Computed values

## Si<sub>4</sub>GeC<sub>3</sub> [P-43m, No. 215]
WC results
formation energy: 0.20 eV atom⁻¹

## Ga<sub>2</sub>AlPAs<sub>2</sub> [Imm2, No. 44]
PBEsol+D3 results
remark: doubtful: it includes the strain energy of another functional's geometry
formation energy: -0.37 eV atom⁻¹

## platinum monogermanide (PtGe) [F-43m, No. 216]
MS2 results
remark: doubtful: it includes the strain energy of another functional's geometry
formation energy: -0.06 eV atom⁻¹
lab value: PtGe (Pnma): formation enthalpy = -90.79 kJ/mol (direct synthesis calorimetry)

## AgAu<sub>3</sub>S<sub>2</sub> (silver gold sulfide) [C2/m, No. 12]
DFT (PBEsol) results
remark: doubtful: it includes the strain energy of another functional's geometry
formation energy: 0.17 eV atom⁻¹